Experiment gives unstrained LuI3 (R-3) a band gap of 4.2 eV. Within HSE06+D3, hexagonal LuI₃ (space group No. 176) ([0001]–[112̄0] shear strain: +1.8%) is found to have a calculated energy gap of 3.3 eV. In experiments on Kr (solid), the band gap is 11.6 eV (ionization to conduction band bottom). cubic Kr (space group No. 225) was studied in LDA+SOC, where its calculated energy gap equals 6.6 eV. Within r2SCAN meta-GGA, orthorhombic CrSn₂TaO₈ (space group No. 71) is found to have a calculated energy gap of 1.5 eV. In experiments on unstrained PdCoO2 (R-3m), the band gap is 0 eV (a metal, no gap). Within HSE12s, PdCoO₂ delafossite ([11̄00]–[0001] shear strain: +3%) is found to have a calculated energy gap of 0.0 eV. rhombohedral InGa₃Al₃As₇ (space group No. 160) was studied in RS-DDH+SOC, where its calculated energy gap equals 0.9 eV. Within LDA (VWN), NbMoPt6 (space group P4/mmm) (-1.5% biaxial strain in the (001) plane) is found to have a calculated energy gap of 0.0 eV. In experiments on FeS (hexagonal troilite, P-62c), the band gap is 0.04 eV. Within HSE06 hybrid DFT, FeS (space group P-6m2) (remark: not the ground state) is found to have a calculated energy gap of 0.0 eV. Experiment gives unstrained CoGe2 (phase not stated) a band gap of 0 eV (metallic, no gap). Within HSE06 hybrid DFT, CoGe2 (space group P42/mnm) (+2% biaxial strain in the (001) plane) is found to have a calculated energy gap of 0.0 eV. monoclinic Ca₈Te₃SeCl₈ (space group No. 12) was studied in HSE06 hybrid DFT, where its calculated energy gap equals 2.5 eV. hexagonal Hf₆CoTe₂ (space group No. 189) was studied in HSE06 hybrid DFT, where its calculated energy gap equals 0.0 eV. Within r2SCAN meta-GGA, tetragonal Co₃PtNi₄ (space group No. 123) is found to have a calculated energy gap of 0.0 eV. tetragonal Sr₃Sc₂O₅Te (space group No. 123) was studied in r²SCAN0, where its calculated energy gap equals 4.1 eV. Within HSE06 hybrid DFT, Al8Sn (space group I4/mmm) is found to have a calculated energy gap of 0.0 eV. monoclinic MoSeTe (space group No. 8) (-0.5% biaxial strain parallel to (100)) was studied in DFT-LDA, where its calculated energy gap equals 0.7 eV. tetragonal NaFeP (space group No. 129) (under 1.5 GPa) was studied in r2SCAN meta-GGA, where its calculated energy gap equals 0.0 eV. tetragonal LiZrCoPb (space group No. 93) was studied in r2SCAN meta-GGA, where its calculated energy gap equals 0.0 eV. triclinic C₈H₁₀FNO (space group No. 2) was studied in DFT-LDA, where its calculated energy gap equals 2.9 eV. cubic PbTe₂ (space group No. 205) was studied in r²SCAN+rVV10, where its calculated energy gap equals 0.4 eV. Within HSE06 hybrid DFT, orthorhombic YLuAu₆ (space group No. 25) (+1.5% axial strain along [001] at fixed cross-section) is found to have a calculated energy gap of 0.0 eV. Within B1WC, Cs2PbTe2 (space group Ibam) (+2.4% biaxial strain in the (001) plane, other dimensions held) is found to have a calculated energy gap of 2.3 eV. orthorhombic TiMo₃Se₆Te₂ (space group No. 44) (under 2 GPa) was studied in rev-vdW-DF2, where its calculated energy gap equals 0.0 eV. Within rVV10, C2H3N (space group P21/c) (at 3 GPa) is found to have a calculated energy gap of 6.0 eV. Within HSE06 hybrid DFT, tetragonal BaHgAsF (space group No. 129) (under 1.5 GPa) is found to have a calculated energy gap of 0.3 eV. Within HSE06 hybrid DFT, ScCrIr6 (space group P4/mmm) is found to have a calculated energy gap of 0.0 eV. Within LC-ωPBE, orthorhombic Tl₂Pd₃Se₄ (space group No. 69) is found to have a calculated energy gap of 4.1 eV. Within v2-sregTM, rhombohedral Bi₂Sb₂STe₅ (space group No. 160) ([112̄0] axis strained uniaxially by +1%) is found to have a calculated energy gap of 0.5 eV. Within HSE06 hybrid DFT, trigonal MnRe₂O₈ (space group No. 164) (+1.5% (0001) biaxial strain, out-of-plane dimension fixed) (remark: not the ground state) is found to have a calculated energy gap of 3.7 eV. Within PBEsol+DMFT, tetragonal Mn₂Co₄SiGe (space group No. 123) (+1% biaxial strain parallel to (001)) is found to have a calculated energy gap of 0.0 eV. Within CAM-B3LYP, tetragonal Rb₂NaHoF₆ (space group No. 87) is found to have a calculated energy gap of 10.8 eV. Within HSE06+D3(BJ), orthorhombic Al₂P₄N₃As₃ (space group No. 38) is found to have a calculated energy gap of 0.0 eV. Within r2SCAN meta-GGA, hexagonal CaHgGe (space group No. 194) is found to have a calculated energy gap of 0.0 eV. Within DFT (PBEsol), YTi2As3 (space group I4/mmm) is found to have a calculated energy gap of 0.0 eV.